With r2SCAN, we obtain for Cu2GaS3 (space group Imm2) an interband imaginary permittivity ε″ at 3 eV of 0.94 and an interband imaginary permittivity ε″ at 5 eV of 6.2.
With r2SCAN, we obtain for trigonal AcScZn2Al2 (space group P-3m1, No. 164) a magnetization M of 0.06 μ_B/atom.
With r2SCAN, we obtain for tetragonal LaSc2Pd3 (space group P4/mmm, No. 123) an absolute value of the nuclear quadrupole coupling constant of scandium of 8.53 MHz and a highest zero-field quadrupole resonance frequency of the Sc nuclei of 1.83 MHz.
With r2SCAN, we obtain for orthorhombic Y2NiRhAl (space group Imm2, No. 44) a shear modulus of 34.0 GPa, an elastic modulus (E) of 92.0 GPa, a transverse contraction ratio of 0.35, a crystal density of 6.28 g/cm^3, a bulk modulus of 104 GPa and a universal anisotropy index (5G_V/GR + KV/KR − 6) of 0.92.
With r2SCAN+rVV10, we obtain for orthorhombic BaCuMgTe3 (space group Cmcm, No. 63) a maximum ρλ over the transport axes of 67.7 ×10⁻¹⁶ Ω m².
Calculations on hexagonal Pt3Ga2 (space group P6_3/mmc, No. 194) with r2SCAN yield an atomic volume of 16.7 Å³ per atom.
Calculations on ScHf2N2 (space group Immm) with r2SCAN yield a zz component of the Sc electric-field-gradient tensor in its principal axis system of 2.52 ×10²¹ V/m², a Sc-site field-gradient asymmetry parameter of 0.26, an absolute value of the nuclear quadrupole coupling constant of scandium of 13.4 MHz, a highest zero-field quadrupole resonance frequency of the Sc nuclei of 2.85 MHz, a zz component of the Hf electric-field-gradient tensor in its principal axis system of -13.5 ×10²¹ V/m² and a Hf-site field-gradient asymmetry parameter of 0.46.
With HSE06, we obtain for Rb2Sn(PO4)2 (space group P-3) a calculated energy band gap of 5.85 eV.
Calculations on CaMgAgZn2 (space group Imm2) with r2SCAN yield a C_abs/V of a small sphere in water (400–700 nm) of 26 μm²/μm³ and a C_abs/V of a small sphere in water (700–1350 nm) of 2.5 μm²/μm³.
Calculations on tetragonal NaMg4Pd5 (space group P4/mmm, No. 123) with r2SCAN yield a ⟨q_Bader⟩(Na) of 0.76 e, a ⟨q_Bader⟩(Mg) of 1.58 e and a ⟨q_Bader⟩(Pd) of -1.42 e.
Calculations on hexagonal MoSeS (molybdenum sulfide selenide) (space group P-6m2, No. 187) with HSE06 yield a calculated minimum direct band gap of 1.10 eV and a calculated band-gap energy (incl. SOC) of 0.98 eV. Experiment gives MoSeS (P3m1) an optical gap of 1.78 eV (film, 1 layer, 0 K, photoluminescence of the neutral exciton).
Calculations on monoclinic Au2Zn5 (space group C2/c, No. 15) with r2SCAN (remark: metallic, and in good metals electrons carry most of the heat) yield a B/G of 6.04, a P-wave velocity VP of 3.46 km s⁻¹, a sound velocity vT (shear mode) of 1.27 km s⁻¹, an average speed of sound of 1.45 km s⁻¹, a T_Debye of 170 K and a minimum phonon thermal conductivity of 0.52 W/mK.